{"compound": "antiperovskite Sc3InN", "space_group": "Pm-3m", "system": "under uniaxial strain of -2% in the [111] direction", "method": "WC", "calculated E_gap [eV]": 0.0}
{"compound": "LaRhGe", "space_group": "P-6m2", "system": "keeping the LaNiGe lattice", "method": "r2SCAN meta-GGA", "calculated E_gap [eV]": 0.0}
{"compound": "cubic barium zirconate", "system": "under uniaxial strain of +2% in the [001] direction", "method": "HSE06 hybrid DFT", "calculated E_gap [eV]": 4.6, "experimental value": "unstrained BaZrO3 (perovskite, Pm-3m): band gap 5.0 eV (powder, optical spectroscopy)"}
{"compound": "cubic aluminum nitride", "space_group": "F-43m", "system": "+1.2% shear, axes [001] and [110]", "method": "HSE06 hybrid DFT", "calculated E_gap [eV]": 4.5, "experimental value": "unstrained AlN (zinc blende, F-43m): band gap 5.34 eV (indirect)"}
{"compound": "Ba2CaWO6", "space_group": "Fm-3m", "method": "GW (G0W0@PBEsol)", "calculated E_gap [eV]": 4.4, "experimental value": "Ba2CaWO6 (I4/m): band gap 3.6 eV (powder, diffuse reflectance)"}
{"compound": "BaVBiO6", "space_group": "P312", "method": "HSE06 hybrid DFT", "calculated E_gap [eV]": 2.3}
{"compound": "ScInGa2N4", "space_group": "R-3m", "system": "-2.4% biaxial strain parallel to (0001)", "method": "DFT (PBEsol)", "calculated E_gap [eV]": 1.2}
{"compound": "ZrSe2I2", "space_group": "C2/m", "system": "-1% biaxial strain parallel to (001)", "method": "evGW@r2SCAN", "calculated E_gap [eV]": 2.6}
{"compound": "Mo2S2SeTe", "space_group": "Cm", "system": "-1% biaxial strain parallel to (100)", "method": "HSE06+D3(BJ)", "calculated E_gap [eV]": 1.0}
{"compound": "MgSeO", "space_group": "P213", "method": "HSE06 hybrid DFT", "calculated E_gap [eV]": 2.5}
{"compound": "Ca3SiO5", "space_group": "P-43m", "method": "DD-PBE0", "calculated E_gap [eV]": 6.3}
{"compound": "Zr5Ru", "space_group": "Cmmm", "method": "DFT-LDA", "calculated E_gap [eV]": 0.0}
{"compound": "CsSn2F5", "space_group": "I4/mmm", "method": "HSE06 hybrid DFT", "calculated E_gap [eV]": 4.0}
{"compound": "W2OF8", "space_group": "C2/m", "system": "+3.6% equibiaxial strain in (001), other strain components zero", "method": "HSE06 hybrid DFT", "calculated E_gap [eV]": 1.1}
{"compound": "L12 TaRh3", "method": "HSE06 hybrid DFT", "calculated E_gap [eV]": 0.0}
{"compound": "NiAl", "space_group": "P213", "method": "HSEsol", "calculated E_gap [eV]": 0.0, "experimental value": "NiAl (CsCl structure, Pm-3m): band gap 0 eV (metallic, no gap)"}
{"compound": "chromium(III) chloride", "space_group": "R-3c", "method": "mTASK", "calculated E_gap [eV]": 1.9, "experimental value": "CrCl3 (phase not stated): band gap 3.0 eV (bulk)"}
{"compound": "RbMgSbBr6", "space_group": "P312", "method": "HSE06 hybrid DFT", "calculated E_gap [eV]": 3.8}
{"compound": "La2AsTe", "space_group": "R3m", "method": "HSE06 hybrid DFT", "calculated E_gap [eV]": 0.0}
{"compound": "Fr2CuAgO4", "space_group": "Amm2", "method": "HISS", "calculated E_gap [eV]": 3.7}
{"compound": "2H-tantalum disulfide", "method": "HSE06+D3(BJ)", "calculated E_gap [eV]": 0.0}
{"compound": "Sr2Fe2OS2H2", "space_group": "I4/mmm", "method": "r2SCAN meta-GGA", "calculated E_gap [eV]": 0.0}
{"compound": "YLaAgCu", "space_group": "F-43m", "method": "DFT-LDA", "calculated E_gap [eV]": 0.0}
{"compound": "Hg2Zn4S5Se", "space_group": "R3m", "method": "SCAN0", "calculated E_gap [eV]": 2.4}